post-perovskite Fe2O3 (space group Cmcm), (021) surface by r²SCAN+U => surface energy σ 1.17 J/m^2 [expt.: Fe2O3 (haematite, R-3c): mean surface energy 1.357 J/m² (surface free energy in vacuo)]
holmium tin nitride Ho3SnN (space group Pm-3m) by r²SCAN+rVV10 => heat of formation -1.26 eV per atom
molybdenum rhodium silicide MoRhSi (space group Pnma) by r²SCAN => heat of formation -0.58 eV per atom
Y2Ti3O9 (space group Pnma) by r²SCAN+rVV10 => mean atomic volume 11.6 Å3/atom
Ag2MgSiTe4 (space group I-42m) by r²SCAN => κ_L along c at 300 K (r2SCAN-BTE) 0.95 W/(m K)
cadmium tin arsenide CdSn2As2 (space group R-3m) by Ziman's formula (on r²SCAN's electron-phonon coupling, with PBEsol's spin-orbit correction) => d ln ρ_e-ph/dT at T = 300 K (r2SCAN, SOC-corrected where applicable) 0.348 % per K
Rh2Pd3 intermetallic (space group R-3m), (0001) facet by r²SCAN => surface energy σ 1.46 J/m^2
Mn3As (space group Cmcm), species: O2 by r²SCAN => −ΔE_rxn for O2 uptake 7.63 eV per molecule, first-step gravimetric O2 capacity 6.7 %
ilmenite-type magnesium metagermanate, temperature: 300, mass of: Mg, mass: 65.4 by Boltzmann equation in r²SCAN, with Mg's mass set to 65.4 => relative coherence contribution to the lattice thermal conductivity at 300 K (BTE, r2SCAN, one element's mass changed) 2.12 %, Γ_4ph/Γ_total of heat-carrying phonons at 300 K (r2SCAN, BTE, mass of one element changed) 3.6 %, phonon MFP at 50% κ_L accumulation at 300 K from the r2SCAN BTE with the atomic mass of one element modified 68.5 nm, lattice thermal conductivity along the a axis at 300 K from the Boltzmann transport equation in r2SCAN with the atomic mass of one element changed 15.99 W/(m K), b-axis lattice thermal conductivity at 300 K (BTE, r2SCAN) with the atomic mass of one element changed 15.99 W/(m K), c-axis lattice thermal conductivity at 300 K from the Boltzmann transport equation in r2SCAN with the atomic mass of one element altered 13.88 W/(m K)
tantalum nitride Ta3N (space group P6322), (11-21) facet by r²SCAN => surface energy σ 2.55 J/m^2
Cu2Al2Te3Se (space group C2) by HSE => calculated direct gap E_g^dir 2.06 eV, crystal density 5.10 g/cm³, energy relative to competing phases 13 meV atom⁻¹
NbAu (space group Cmme) by G₀W₀@r²SCAN => excited-electron lifetime at 2 eV from one-shot GW 8.0 fs, inelastic mean free path of electrons at 2 eV from one-shot GW 3.7 nm, inelastic mean free path of electrons at 5 eV from one-shot GW 1.1 nm, inelastic lifetime τ of 2 eV holes in the G0W0 approximation 6.8 fs, hole IMFP at 2 eV (G0W0) 2.4 nm
brownmillerite barium indate by a calculation of effective masses (r²SCAN on HSE06's structure, without spin-orbit coupling) (remark: or more) => largest principal effective mass of holes 50 m₀
Ag2Te2S (310) (space group C2/m) by r²SCAN+rVV10 => surface energy σ 0.33 J/m^2
BaGa2SiS6 (space group P1) by HISS => calculated bandgap energy E_g from HISS 4.26 eV, calculated smallest vertical gap relative to the band gap E_g, both from HISS 0.14 eV [expt.: BaGa2SiS6 (alloy, R3): band gap 3.75 eV]
InTi4N3 (space group P63/mmc) by r²SCAN => shear elastic modulus 144 GPa, elastic modulus 349 GPa
mercury titanium sulfide HgTiS2 (space group R-3m), gap: HSE06, wavelength: 288, period: 100, width: 30, height: 150 by r²SCAN+rVV10, with independent particles => film refractive index at 288 nm 2.55, imaginary part of the film's refractive index at 288 nm 1.67
yttrium gallium nitride YGaN2 (space group Pna21) by AMSET (on r²SCAN's bands) => electron drift mobility in the photodiode 189.8 cm2/V·s, hole mobility in the photodiode 4.0 cm2/V·s
WC-type ZrSe by r²SCAN+rVV10 => crystal density 7.09 g/cm³, energy relative to competing phases -154 meV atom⁻¹, cohesive energy (E_coh) 5.93 eV per atom, D(E_F) 0.08 per eV per atom
strontium vanadium sulfide SrVS3 (space group Cmc21), (131) facet by r²SCAN (remark: may be polar) => surface energy σ 0.35 J/m^2
magnesium mercury telluride MgHg4Te5 (space group I-4) by HSE => calculated band gap 0.58 eV
LaZn9Al2 intermetallic (space group I41/amd), gap: HSE06, wavelength: 365, period: 100, width: 30, height: 150 by Meep, on r²SCAN => WGP ER (λ = 365 nm) 32.4 dB, optical transmission through the wire-grid polarizer (WGP) at 365 nm 74 %
lanthanum arsenate (LaAsO4) (space group I41/amd), temperature: 300 by Boltzmann equation in r²SCAN => directionally averaged lattice contribution to the thermal conductivity at 300 K (DFT, r2SCAN) 9.21 W/(m K), lowest principal lattice thermal conductivity at 300 K from the phonon Boltzmann equation with r2SCAN force constants 7.99 W/(m K), κ_L anisotropy (max/min) at 300 K from the r²SCAN phonon BTE 1.46, r2SCAN BTE mode-averaged phonon linewidth normalized by frequency at 300 K 1.35 %, Wigner coherence term as a fraction of the total lattice thermal conductivity at 300 K (r2SCAN, Boltzmann transport) 3.33 %
Pt4BeZn3 intermetallic (space group P4/mmm) by r²SCAN => crystal density 15.20 g/cm³, energy relative to competing phases 3 meV atom⁻¹, cohesive energy (E_coh) 4.53 eV per atom, D(E_F) 0.20 per eV per atom